Computed values

compound  symmetry  case  theory  result  experimental value
HfNb₃Si₄  Pm, No. 6  -  DFT (PBE)  lattice constant a 5.100 Å; lattice constant b 3.767 Å; lattice constant c 6.636 Å; density 7.419 g/cm³; mean distance to the nearest neighbour 2.531 Å; β of the conventional cell 90.53 °  -
Ba₃Cd₂Sb₄  C2/m, No. 12  under uniaxial strain of +1% in the [010] direction  DFT (PBE)  lattice constant a 18.10 Å; lattice constant b 4.982 Å; lattice constant c 7.785 Å; density 5.736 g/cm³; mean distance to the nearest neighbour 3.143 Å; shortest distance from Ba to its first shell of neighbours 3.480 Å  Ba3Cd2Sb4 (C2/m): a = 17.835, b = 4.867, c = 7.684 Å (120 K, X-ray diffraction, on the paper's own axes)